DFT results

We ran r2SCAN+rVV10 on ZnSn2SiO5 (P-1) and found that its average volume per atom is 16.2 Å3/atom.
We ran r2SCAN meta-GGA on Ti5Si2O (C2/c) and found that its ΔE$_f$ is -1.20 eV atom⁻¹.
When AlRu$_3$Cr$_2$ (P-3m1) is calculated with r2SCAN meta-GGA, the rigidity modulus is 111 GPa and the E is 286 GPa.
When CuGe$_2$Sb$_2$ (R-3m) is calculated with r2SCAN+rVV10, the density is 6.24 g/cm³, the energy relative to competing phases is 47 meV atom⁻¹, the energy of cohesion is 3.52 eV atom⁻¹ and the density of states at the Fermi energy is 0.17 per eV per atom.
When BaNiInO4 (P31c) is calculated with r2SCAN+U, the ΔE$_f$ is -1.92 eV atom⁻¹.
We ran r2SCAN+U+rVV10 on V$_3$LiOF$_{11}$ (P2$_1$) and found that its rigidity modulus is 24 GPa and its E is 58 GPa.
We ran r2SCAN meta-GGA on MoVHf$_2$Sb$_2$ (P-4m2) and found that its density is 10.63 g/cm³, its energy relative to competing phases is 156 meV atom⁻¹, its energy of cohesion is 4.99 eV atom⁻¹ and its density of states at the Fermi energy is 0.65 per eV per atom.
When VAg$_2$LiO$_4$ (Pmn2$_1$) is calculated with r2SCAN meta-GGA, the density is 5.31 g/cm³, the energy relative to competing phases is 24 meV atom⁻¹ and the energy of cohesion is 4.59 eV atom⁻¹.
When KClO$_3$ phase II is calculated with r2SCAN meta-GGA, the ε$_{elec}$ from r2SCAN is 2.37.
We ran r2SCAN+rVV10 on WCu$_4$Se$_5$ (C222$_1$) and found that its magnetization M is 0.00 μB per atom.
We ran r2SCAN+U on Cr2O3 (R-3c) and found that its average volume per atom is 9.7 Å3/atom. When it is measured, the volume is 9.64 Å³/atom (diffraction).
We ran r2SCAN+U on Mn$_2$Y$_2$O$_5$ (Pnma) and found that its ΔE$_f$ is -2.98 eV atom⁻¹.
When BiSn$_2$Nb (P-1) is calculated with r2SCAN+rVV10, the density is 8.98 g/cm³, the energy of cohesion is 4.13 eV atom⁻¹ and the density of states at the Fermi energy is 0.456 per eV per atom.
We ran r2SCAN+rVV10 on AuCuGeSe$_3$ (Pna2$_1$) and found that its ΔE$_f$ is -0.18 eV atom⁻¹.
We ran r2SCAN+rVV10 on Nb$_3$P$_4$ (P6$_3$/mmc) and found that its magnetization M is 0.00 μB per atom.
We ran r2SCAN+rVV10 on CdIn2SnSb4 (I-42m) and found that its magnetization M is 0.00 μB per atom.